Simulation summary

We ran PBEsol on orthorhombic LaGaO3 (Pnma) (+0.75% biaxial strain in the (001) plane) (remark: without LO-TO splitting) and found that its highest phonon wavenumber at q = 0 (without LO–TO splitting) is 670 cm⁻¹.
We ran PBEsol+D3(BJ) on SrAlGaS2Se2 (Ama2) and found that its calculated band gap is 2.7 eV.
When RbBaSb (P6_3/mmc) is calculated with PBEsol+SOC, the calculated band gap is 0.3 eV.
Experiment gives ZnS (10-layer polytype, P63mc) a volume of 19.76 Å³/atom (diffraction). When 6H-ZnS (P6_3mc) is calculated with PET-OMAD-S (machine-learned potential), the volume is 19 Å³/atom.
When inverse Heusler Ti2CoSi is calculated with r2SCAN, the magnetic moment per atom is 0.8 μB per atom.
We ran r2SCAN+rVV10 on Ti4WRu3 (P4/mmm) and found that its density of states within about 0.2 eV of the Fermi energy is 0.493 states/eV per atom.
As measured, unstrained LaH2 (Fm-3m) has a volume of 15.09 Å³/atom (diffraction). We ran LDA on fluorite-type LaH2 (Fm-3m) (ε_biax = +3% in the (110) plane) and found that its volume is 15 Å³/atom.
We ran vdW-DF3-opt1 on Ti3RhZn2 (P4mm) and found that its volume is 15 Å³/atom.
When Cs2NaZnF6 (Fm-3m) (under an applied pressure of 8 GPa) is calculated with HSE06 (remark: without LO-TO splitting), the highest phonon wavenumber at q = 0 (without LO–TO splitting) is 455 cm⁻¹.
In experiments on unstrained NbAl3 (phase not stated), the band gap is 0 eV (metallic, no gap). We ran HSE06 on D022 NbAl3 (ε_biax = -2.4% in the (110) plane, all other strains zero) and found that its calculated band gap is 0.0 eV.
When CsCl-type CoSi (Pm-3m) (ε_biax = -0.75% in the (001) plane) is calculated with rSCAN (remark: doubtful: the average over energy may be far from the value at the Fermi level itself, and can even change the other way), the density of states within about 0.2 eV of the Fermi energy is 0.490 states/eV per atom, the mean magnitude of the group velocity on the Fermi surface is 2.942 10⁵ m/s and the spin polarization near the Fermi level is -61.68 %.
We ran rev-vdW-DF2 on LaY3 (P-6m2) (on the lattice of LaSc3) and found that its density of states within about 0.2 eV of the Fermi energy is 1.526 states/eV per atom and its mean magnitude of the group velocity on the Fermi surface is 2.726 10⁵ m/s.
When InAl3N2As2 (P3m1) (+1.2% shear deformation between [1-100] and [11-20]) is calculated with PBEsol (remark: without LO-TO splitting), the highest phonon wavenumber at q = 0 (without LO–TO splitting) is 666 cm⁻¹.
We ran PBEsol on CsCl-type VRu and found that its density of states within about 0.2 eV of the Fermi energy is 1.593 states/eV per atom, its mean magnitude of the group velocity on the Fermi surface is 3.049 10⁵ m/s, its Hill-averaged shear modulus G_H is 88.45 GPa, its VRH-averaged elastic modulus E is 239.8 GPa, its elastic stiffness coefficient c11 is 361.6 GPa and its elastic stiffness coefficient c12 is 234.9 GPa.
We ran PBEsol on AuAgCu (I4mm) and found that its density of states within about 0.2 eV of the Fermi energy is 0.289 states/eV per atom, its mean magnitude of the group velocity on the Fermi surface is 10.63 10⁵ m/s, its Hill-averaged shear modulus G_H is 34.20 GPa, its VRH-averaged elastic modulus E is 95.36 GPa, its elastic stiffness coefficient c11 is 190.9 GPa and its elastic stiffness coefficient c12 is 118.9 GPa.
We ran r2SCAN on PtPdCoNi (Imma) and found that its D_calc is 13.17 g/cm^3, its mean NN distance is 2.613 Å, its lattice parameter along the a axis is 5.507 Å, its b lattice parameter is 6.979 Å, its c-axis lattice parameter is 5.500 Å and its mean interatomic distance between nickel and its 12 nearest neighbouring atoms is 2.660 Å.
In the lab, LaHfNO2 (Pnma) shows a static permittivity of 30. When LaHfNO2 (I2_12_12_1) is calculated with r2SCAN+D3(BJ), the static relative permittivity is 41.
We ran HSE06+D3(BJ) on SnSi2P3 (P1) (remark: doubtful: it includes the strain energy of another functional's geometry) and found that its ΔH_mix relative to SiP (R3m) and SnP (R3m) is 21.40 meV atom⁻¹.
When AlTeS (Cmcm) (under an applied pressure of 4.5 GPa) is calculated with PBEsol, the density of states within about 0.2 eV of the Fermi energy is 0.263 states/eV per atom.
When H5NBr2 (Imm2) (under an applied pressure of 4 GPa) is calculated with HSE06+D3, the d_max from Br to its first coordination shell is 2.026 Å and the relative volume change is -17.79 %.
When Rb2RuBr6 (Fm-3m) is calculated with SevenNet-l3i5 (machine-learned potential), the E_form is -1.1 eV atom⁻¹.
We ran HISS on AgMg2AlO4 (I-42m) and found that its volume is 12 Å³/atom.
We ran SevenNet-0+D3(BJ) (machine-learned potential) on Sc4AlIn3O12 (P-1) and found that its E_form is -2.7 eV atom⁻¹.
We ran WC on GeHf2SiSb2 (P-4m2) and found that its density of states within about 0.2 eV of the Fermi energy is 0.340 states/eV per atom.